Simulation summary

We ran r2SCAN on triclinic TcSn15Ge31Si16O [P1] (remark: the magnetic order is undecided) and found that its largest site-resolved magnetic moment is 2.25 Bohr magnetons, its μ_0M is 0.02 T and its energy advantage of parallel spin alignment over the best alternative arrangement is 0.0 meV per magnetic atom.
When monoclinic RuTaO5 [P2_1/c] is calculated with r2SCAN, the largest site-resolved magnetic moment is 1.07 Bohr magnetons, the μ_0M is 0.00 T and the energy advantage of parallel spin alignment over the best alternative arrangement is -186 meV per magnetic atom.
We ran r2SCAN+U on monoclinic Ag2CoGeO4 [Pc] (remark: the magnetic order is undecided) and found that its largest site-resolved magnetic moment is 2.50 Bohr magnetons, its μ_0M is 0.00 T and its energy advantage of parallel spin alignment over the best alternative arrangement is 0.0 meV per magnetic atom.
Experiment gives Co3O4 (Fd-3m) an ordered moment of 3.26 μB (spinel, powder, for Co, 4.2 K, neutron diffraction). When Co3O4 [Fd-3m] is calculated with r2SCAN, the largest site-resolved magnetic moment is 2.34 Bohr magnetons, the μ_0M is 0.00 T and the energy advantage of parallel spin alignment over the best alternative arrangement is -21.6 meV per magnetic atom.